Computed values

rVV10 predicts that C5H5Br2N (space group Pca21) (remark: without LO-TO splitting) has a highest zone-center phonon frequency of 3139 cm-1.
r²SCAN predicts that Co1 Fe1 Zn2 Zr8 (space group I4/mmm) (remark: without LO-TO splitting) has a highest zone-center phonon frequency of 228 cm-1.
rVV10 predicts that C4H12F4O2Se2Sn2 (space group P-1) (at a pressure of 8 GPa) (remark: without LO-TO splitting) has a highest zone-center phonon frequency of 3169 cm-1.
PET-MAD-S 1.6 (machine-learned potential) gives As4 In1 Sc1 Y2 (space group I-4m2) (remark: without LO-TO splitting) a highest zone-center phonon frequency of 212 cm-1.
PET-OMat-S (machine-learned potential) gives Al5 Ni2 Rh2 Si3 (space group Fmm2) (remark: without LO-TO splitting) a highest zone-center phonon frequency of 373 cm-1.
GGA-PBEsol predicts that Co4NiAl5 (space group P4/mmm) (remark: without LO-TO splitting) has a highest zone-center phonon frequency of 412 cm-1.
GGA-PBEsol predicts that Mo6 Nb1 (space group Fmmm) (remark: without LO-TO splitting) has a highest zone-center phonon frequency of 262 cm-1.
PET-MAD-S 1.6 (machine-learned potential) predicts that C1 Si1 Ta2 (space group P6_3/mmc) (remark: without LO-TO splitting) has a highest zone-center phonon frequency of 553 cm-1.
PET-OMat-S (machine-learned potential) predicts that Ni3 Pd1 Pt4 (space group I4/mmm) (remark: without LO-TO splitting) has a highest zone-center phonon frequency of 237 cm-1.
optB88-vdW predicts that Ga1 Hf1 S2 (space group R-3m) (remark: without LO-TO splitting) has a highest zone-center phonon frequency of 340 cm-1.
MACE-MPA-0 (machine-learned potential) predicts that Ba7 Bi2 O2 Sc1 (space group I4/mmm) (remark: without LO-TO splitting) has a highest zone-center phonon frequency of 186 cm-1.
PET-OMat-S (machine-learned potential) gives Fe1 Ir4 Rh1 (space group Amm2) (remark: without LO-TO splitting) a highest zone-center phonon frequency of 213 cm-1.
GGA-PBEsol gives Ir3 Nb1 V2 (space group P4/mmm) (remark: without LO-TO splitting) a highest zone-center phonon frequency of 297 cm-1.
MACE-MPA-0 (machine-learned potential) gives Zr2Zn3Ga (space group Fmmm) (remark: without LO-TO splitting) a highest zone-center phonon frequency of 241 cm-1.
GGA-PBEsol predicts that Cd6 S5 Te1 (space group P31m) (remark: without LO-TO splitting) has a highest zone-center phonon frequency of 291 cm-1.
rVV10 gives C10H20MgO12 (space group P-1) (at a pressure of 1.5 GPa) (remark: without LO-TO splitting) a highest zone-center phonon frequency of 3442 cm-1.
GGA-PBEsol predicts that Cl6 Co1 K1 Y1 (space group P312) (remark: without LO-TO splitting) has a highest zone-center phonon frequency of 271 cm-1.
GGA-PBEsol predicts that P4Te3 (space group R-3m) (remark: doubtful: it relaxed to a cell whose proportions differ from the given one's by over 8%; without LO-TO splitting) has a highest zone-center phonon frequency of 313 cm-1.
PET-OMat-S (machine-learned potential) predicts that TaNbCo4Mo2 (space group P-4m2) (remark: without LO-TO splitting) has a highest zone-center phonon frequency of 233 cm-1.
LDA gives Np1 S1 (space group Fm-3m) (remark: without LO-TO splitting) a highest zone-center phonon frequency of 322 cm-1.
As measured, C1 O2 (alpha-C1 O2 (cubic), Pa-3) has a highest zone-centre phonon of 2344 cm⁻¹ (film, 65 K, infrared transmission spectroscopy). r2SCAN+D3(BJ) gives C1 O2 (space group Pbcn) (-0.75% biaxial strain parallel to (100)) (remark: without LO-TO splitting) a highest zone-center phonon frequency of 2404 cm-1.
GGA-PBEsol predicts that C4 Ta1 Zr4 (space group I4/m) (remark: without LO-TO splitting) has a highest zone-center phonon frequency of 647 cm-1.
optB88-vdW predicts that GeSc2Te4 (space group I-4m2) (remark: without LO-TO splitting) has a highest zone-center phonon frequency of 212 cm-1.
r²SCAN gives Sr4Au3Sb (space group I4/mmm) (remark: without LO-TO splitting) a highest zone-center phonon frequency of 149 cm-1.